DFT (PBEsol) predicts that tetragonal Co$_4$AuSn$_5$ (P4/mmm) has an atomic volume of 16.3 Å^3/atom.
DFT (PBEsol) gives LaZnAl (P63mc) an atomic volume of 23.0 Å^3/atom.
r2SCAN meta-GGA predicts that cubic Au$_2$Pb (Fd$\bar{3}$m) (under biaxial strain of -0.5% in the (001) plane) has an atomic volume of 21.6 Å^3/atom. When unstrained Au2Pb (Fd-3m) is measured, the volume is 20.75 Å³/atom (diffraction).
DFT-LDA predicts that Al5As4Sb (Imm2) has an atomic volume of 23.6 Å^3/atom.
BLYP predicts that cubic TaCoNiTi (F$\bar{4}$3m) has an atomic volume of 14.4 Å^3/atom.
BEEF-vdW gives hexagonal MnGe (manganese monogermanide) (P6/mmm) an atomic volume of 15.3 Å^3/atom.
HSE06 hybrid DFT predicts that trigonal LaAgSeSO$_8$ (P3m1) (under biaxial strain of -1.2% in the (0001) plane) has an atomic volume of 15.8 Å^3/atom.
optB88-vdW predicts that 2H-NbSe2 (P63/mmc) has an atomic volume of 23.0 Å^3/atom. Measurements on it find a volume of 21.44 Å³/atom (diffraction).